[r2SCAN] trigonal Ti₂S₃Se [P3m1, No. 156], neutral Se vacancy, 24-atom cell, from the pure elements (remark: doubtful: it includes the strain energy of another functional's geometry): ΔE_f = 2.6 eV
[PBEsol] (110)-oriented D03 Fe₃Ga surface, 4.0 Å film: net magnetization = 1.8 μB per atom
[PBEsol] monoclinic Zr₂TiPdSi₄ [Pm, No. 6], Si-site Ga (site 2 of 4), 12.5% Ga: density of states within about 0.4 eV of the Fermi energy = 0.557 states/eV per atom
[r2SCAN] orthorhombic Li₂HOI [Pnma, No. 62]: calculated lowest direct bandgap = 4.976 eV
[LDA] cubic In₄SbP₃ [P4̄3m, No. 215], P-site S, 1 in 12 (remark: doubtful: it includes the strain energy of another functional's geometry): substitution energy E_sub = -0.4 eV
[LDA] monoclinic SiGe₅N₈ [Pm, No. 6], neutral Si-on-Ge antisite defect (site 1 of 5), 28-atom cell, from the pure elements (remark: doubtful: it includes the strain energy of another functional's geometry): ΔE_f = -2.4 eV
[PBE] (010)-oriented orthorhombic HfZrTiN₃ surface [Imm2, No. 44], 4.4 Å film (remark: doubtful): density of states within about 0.2 eV of the Fermi energy = 0.461 states/eV per atom
[LDA] (112̄0)-oriented trigonal Ga₂AlAsSb₂ surface [P3m1, No. 156], 4.2 Å film: E_vac − E_VBM = 5.3 eV
[r2SCAN] perovskite-type LaRh₃B, B-site N, 1 in 8 (remark: doubtful): density of states within about 0.4 eV of the Fermi energy = 0.458 states/eV per atom
[HSE06@PBE] orthorhombic calcium iodide (CaI₂) [Pnnm, No. 58], (001) surface plane, 6.8 Å film: E_vac − E_VBM = 6.5 eV
[LDA] orthorhombic W₂GeSi₃ [Aem2, No. 39], Si-site Al (next to 5 Si and 5 W), 16.7% Al: density of states within about 0.4 eV of the Fermi energy = 0.239 states/eV per atom
[PBE] tetragonal niobium disulphide (NbS₂) [P4₂/mnm, No. 136], (110) surface plane, 8.5 Å film: E_vac − E_F = 5.2 eV
[r2SCAN] trigonal Hg₃Zn₃Se₃Te₂S [P31m, No. 157]: unit-cell parameter a = 7.340 Å, lattice parameter c = 7.005 Å
[PBEsol] tetragonal Ta₃Al₅ [P4/mmm, No. 123]: density of states within about 0.4 eV of the Fermi energy = 0.436 states/eV per atom
[PBEsol+D3(BJ)] CdZnSiO4 [I212121], P substituting for O (site 2 of 2), 1 in 16: net spin magnetic moment per cell = 1 μB, maximum local spin moment = 0.610 μB
[PBE] (101̄0)-oriented α-sodium disulfide surface [P6̄2m, No. 189], 11.1 Å film: average distance from each atom to its closest neighbor = 2.470 Å, separation of the film's two opposite outermost atomic planes = 8.848 Å, minimum interatomic distance = 2.133 Å
[PBEsol] (112̄0)-oriented rhombohedral VGe₂Sb surface [R3m, No. 160], 3.6 Å film: E_vac − E_VBM = 4.8 eV
[PBEsol] tetragonal W₂CoAl₅ [P4/mmm, No. 123]: unit-cell parameter a = 3.736 Å, lattice parameter c = 8.175 Å
[PBEsol] Si [I41/amd], neutral F interstitial, under -0.8% of biaxial strain in the (001) plane, 32-atom cell: maximum atomic displacement in the host lattice = 0.579 Å
[LDA] orthorhombic titanium diarsenide (TiAs₂) [Pnnm, No. 58], (010) surface plane, 16.4 Å film: E_vac − E_F = 4.8 eV
[PBEsol] CdZn4S4Te [R3m], (010) surface, 4.0 Å film: conduction band minimum below the vacuum level = 3.2 eV
[r2SCAN] monoclinic NbMoS₄ [Cm, No. 8], 2D form, 3 layers: E_vac − E_F = 6.2 eV
[PBEsol+D3] trigonal Ga₂AlPSb₂ [P3m1, No. 156], Sb-site Se (next to 1 Al and 3 Ga), 1 in 8: density of states within about 0.4 eV of the Fermi energy = 0.176 states/eV per atom
[PBE+D3(BJ)] monoclinic Bi₂BrI₅ [Cm, No. 8]: mean atomic volume = 41 Å³ per atom
[PET-OMat-S (machine-learned potential)] tetragonal KNi₂S₂ [I4/mmm, No. 139]: mean atomic volume = 18 Å³ per atom; vs measured: volume 18.44 Å³/atom (diffraction)
[PBEsol] vanadium dioxide (VO₂), thin (100)-oriented layer, about 11 Å thick: net magnetization = 0.3 μB per atom
[PET-OMat-S+D3(BJ) (machine-learned potential)] monoclinic ZrSnS₄ [P2/m, No. 10]: mean atomic volume = 22 Å³ per atom
[PBE+D3(BJ)] Bi3Te2Se [P3m1], neutral Bi vacancy (site 4 of 6), 36-atom cell, from the pure elements (remark: doubtful): ΔE_f = 2.2 eV
[SevenNet-l3i5+D3(BJ) (machine-learned potential)] (112̄0)-oriented rhombohedral MgZnSe₂ surface [R3m, No. 160], 10.2 Å film: surface energy γ = 0.6 J m⁻²
[r2SCAN] (112̄0)-oriented rhombohedral MgZn₄Te₅ surface [R3m, No. 160], 8.7 Å film: average distance from each atom to its closest neighbor = 2.616 Å, separation of the film's two opposite outermost atomic planes = 7.364 Å, minimum interatomic distance = 2.583 Å
[r2SCAN] hexagonal zirconium mononitride (ZrN) [P6₃/mmc, No. 194], neutral N vacancy, 36-atom cell: density of states within about 0.4 eV of the Fermi energy = 0.282 states/eV per atom
[PET-OMAD-S (machine-learned potential)] orthorhombic calcium magnesium silicide (CaMgSi) [Pnma, No. 62], (010) surface plane, 11.0 Å film: surface energy γ = 1.0 J m⁻²